orthorhombic W₂TaNb in Cmm2, No. 35
functional: PBEsol+SOC
density of states N(E) averaged over approximately EF ± 0.2 eV: 0.653 states/eV per atom
average band velocity magnitude at EF: 5.816 10⁵ m/s

AuGa2 in Fm-3m, at 5 GPa
functional: PBE+D3
density of states N(E) averaged over approximately EF ± 0.2 eV: 0.280 states/eV per atom
average band velocity magnitude at EF: 11.51 10⁵ m/s

rhombohedral Ba₂N in R-3m, No. 166, (0001)-plane biaxial strain: +2.4%
functional: PBEsol
density of states N(E) averaged over approximately EF ± 0.2 eV: 0.644 states/eV per atom
average band velocity magnitude at EF: 2.766 10⁵ m/s
direction-averaged Drude plasma frequency: 2.130 eV
ħω_p,ab: 2.510 eV
bare c-axis plasma frequency ωp,c: 1.004 eV
directionally averaged resistivity–mean free path product: 32.29 10⁻¹⁶ Ω m²

cubic Ga₂IrLi in Fm-3m, No. 225, at 3 GPa
functional: LDA
density of states N(E) averaged over approximately EF ± 0.2 eV: 0.366 states/eV per atom
average band velocity magnitude at EF: 8.425 10⁵ m/s

β-brass (ZnCu) in Pm-3m, No. 221, at 4 GPa
functional: PBE+D3
density of states N(E) averaged over approximately EF ± 0.2 eV: 0.239 states/eV per atom
average band velocity magnitude at EF: 13.66 10⁵ m/s

orthorhombic HfZr₃N₄ in Cmmm, No. 65, lattice parameters set to Zr₃TiN₄ values
functional: PBEsol
density of states N(E) averaged over approximately EF ± 0.2 eV: 0.317 states/eV per atom

A15 Ta3Au in Pm-3n
functional: PW91
density of states N(E) averaged over approximately EF ± 0.2 eV: 1.390 states/eV per atom

rock-salt HfC in Fm-3m, No. 225
functional: PBE+SOC
density of states N(E) averaged over approximately EF ± 0.2 eV: 0.134 states/eV per atom

tetragonal Ta₃Nb in P4/mmm, No. 123
functional: WC
density of states N(E) averaged over approximately EF ± 0.2 eV: 1.398 states/eV per atom
average band velocity magnitude at EF: 5.190 10⁵ m/s

cubic CdSr in Pm-3m, No. 221, [001], [110] shear strain component = +2.25%
functional: RPBE
density of states N(E) averaged over approximately EF ± 0.2 eV: 0.671 states/eV per atom
average band velocity magnitude at EF: 6.003 10⁵ m/s
energy relative to the unstrained structure: 1.035 meV per atom
stress in shear: 0.444 GPa

CaF2-type CoSi₂, +2% strain along [110], no Poisson relaxation
functional: LDA
density of states N(E) averaged over approximately EF ± 0.2 eV: 0.343 states/eV per atom
average band velocity magnitude at EF: 7.385 10⁵ m/s
energy relative to the unstrained structure: 4.847 meV per atom
applied uniaxial stress (σ > 0 for tension): 6.266 GPa

orthorhombic Al₆WTi in Cmmm, No. 65
functional: PBEsol
density of states N(E) averaged over approximately EF ± 0.2 eV: 0.237 states/eV per atom
modulus of rigidity (Hill average): 105.6 GPa
Young's modulus (Voigt–Reuss–Hill average): 251.2 GPa
polycrystalline Poisson's ratio ν (Hill average): 0.189
longitudinal sound velocity vl (polycrystalline): 7.128 km s⁻¹
polycrystalline transverse sound velocity: 4.413 km s⁻¹

NiAs-type SnCu in P63/mmc, +2.4% biaxial strain in the (0001) plane
functional: PBEsol
density of states N(E) averaged over approximately EF ± 0.2 eV: 0.322 states/eV per atom
average band velocity magnitude at EF: 11.22 10⁵ m/s
direction-averaged Drude plasma frequency: 8.154 eV
ħω_p,ab: 8.461 eV
bare c-axis plasma frequency ωp,c: 7.501 eV
directionally averaged resistivity–mean free path product: 9.025 10⁻¹⁶ Ω m²

hexagonal NbZr₂TiN₄ in P-6m2, No. 187, lattice parameters set to HfZr₂NbN₄ values
functional: LDA
density of states N(E) averaged over approximately EF ± 0.2 eV: 0.423 states/eV per atom

NaCl-type YS
functional: PBEsol
density of states N(E) averaged over approximately EF ± 0.2 eV: 0.437 states/eV per atom
average band velocity magnitude at EF: 9.022 10⁵ m/s
modulus of rigidity (Hill average): 49.66 GPa
Young's modulus (Voigt–Reuss–Hill average): 128.5 GPa
elastic modulus C11: 263.2 GPa
elastic modulus C12: 24.51 GPa
experimental value: shear modulus 48.88 GPa (single crystal, isotropic average of ultrasonic single-crystal elastic constants), Young's modulus 125.5 GPa (single crystal, isotropic average of ultrasonic single-crystal elastic constants), C11 250 GPa, C12 20 GPa

β-Sn in I41/amd, +2.4% biaxial strain in the (001) plane, other dimensions held
functional: PBE
density of states N(E) averaged over approximately EF ± 0.2 eV: 0.498 states/eV per atom
average band velocity magnitude at EF: 12.62 10⁵ m/s

face-centered cubic Ir, +2.4% [001] uniaxial strain
functional: PBEsol+SOC
density of states N(E) averaged over approximately EF ± 0.2 eV: 0.938 states/eV per atom
average band velocity magnitude at EF: 7.216 10⁵ m/s
energy relative to the unstrained structure: 11.70 meV per atom
applied uniaxial stress (σ > 0 for tension): 11.18 GPa

HfTiSi in R3m
functional: r²SCAN+D3(BJ)
density of states N(E) averaged over approximately EF ± 0.2 eV: 0.407 states/eV per atom
average band velocity magnitude at EF: 2.642 10⁵ m/s

TiAg in P4/nmm
functional: rev-vdW-DF2
density of states N(E) averaged over approximately EF ± 0.2 eV: 0.597 states/eV per atom
average band velocity magnitude at EF: 3.879 10⁵ m/s

TaMo in Pm-3m, on the lattice of WMo
functional: PBE
density of states N(E) averaged over approximately EF ± 0.2 eV: 0.558 states/eV per atom
modulus of rigidity (Hill average): 100.3 GPa
Young's modulus (Voigt–Reuss–Hill average): 269.2 GPa
elastic modulus C11: 455.1 GPa
elastic modulus C12: 198.1 GPa
elastic modulus C44: 84.90 GPa

B2 CoAl in Pm-3m, -1.5% biaxial strain in the (001) plane, other dimensions held
functional: PBEsol
density of states N(E) averaged over approximately EF ± 0.2 eV: 0.382 states/eV per atom
average band velocity magnitude at EF: 3.037 10⁵ m/s
direction-averaged Drude plasma frequency: 4.138 eV
ħω_p,ab: 4.076 eV
bare c-axis plasma frequency ωp,c: 4.260 eV
directionally averaged resistivity–mean free path product: 16.54 10⁻¹⁶ Ω m²

NaCl-type SnAs, +2% strain along [001], no Poisson relaxation
functional: LDA
density of states N(E) averaged over approximately EF ± 0.2 eV: 0.317 states/eV per atom
average band velocity magnitude at EF: 14.82 10⁵ m/s

hexagonal TaHfN₂ in P-6m2, No. 187
functional: r2SCAN
density of states N(E) averaged over approximately EF ± 0.2 eV: 0.317 states/eV per atom
average band velocity magnitude at EF: 5.003 10⁵ m/s
direction-averaged Drude plasma frequency: 4.472 eV
ħω_p,ab: 3.655 eV
bare c-axis plasma frequency ωp,c: 5.769 eV
directionally averaged resistivity–mean free path product: 13.46 10⁻¹⁶ Ω m²

hexagonal Cu₆RhAl in P-6m2, No. 187
functional: PBE
density of states N(E) averaged over approximately EF ± 0.2 eV: 0.384 states/eV per atom